Computed values

tungsten manganese germanide (WMn₄Ge₄) (I4/m) by DFT-r2SCAN -> volume 16.3 Å3/atom
intermetallic MgNiAl₂ (P4/mmm) by DFT-r2SCAN -> volume 15.1 Å3/atom
jacobsite (Fe₂MnO₄) by r²SCAN+U -> volume 11.1 Å3/atom; vs experimental value: volume = 10.96 Å³/atom (diffraction)
P4S3I2 (Pnma) by r²SCAN+rVV10 -> volume 28.0 Å3/atom; vs experimental value: volume = 28.40 Å³/atom (diffraction)
HfTi2VO6 (R3) by DFT-r2SCAN -> volume 11.0 Å3/atom
β-MoSi₂ (P6₂22) by r²SCAN+rVV10 -> volume 13.2 Å3/atom; vs experimental value: MoSi2 (I4/mmm): volume = 13.42 Å³/atom (diffraction)
La₃GeTe₂ (Fddd) by r²SCAN+rVV10 -> volume 32.9 Å3/atom
strontium bismuth iodide (Sr₂BiI) (Fd-3m) by r²SCAN+rVV10 -> volume 40.4 Å3/atom